| formula | symmetry | system | measured | functional | result |
|---|---|---|---|---|---|
| anti-CdCl2-type Cs2O | R-3m | at 4.5 GPa | Cs2O (R-3m) at ambient pressure: volume 33.10 Å³/atom (diffraction) | PET-OMAD-S (machine-learned potential) | volume 26.3 A^3/atom |
| Sb3AlP4 | P-4m2 | - | - | DFT-PBEsol | average DOS within approximately ±0.2 eV of the Fermi level 0.344 states/eV per atom |
| MgZnO2 (magnesium zinc oxide) | I-42d | - | - | SevenNet-0 (machine-learned potential) | ΔE_f -2.06 eV/atom |
| MgCd3Te4 (magnesium cadmium telluride) | P-43m | - | - | DFT-r2SCAN | computed electronic band gap 1.60 eV |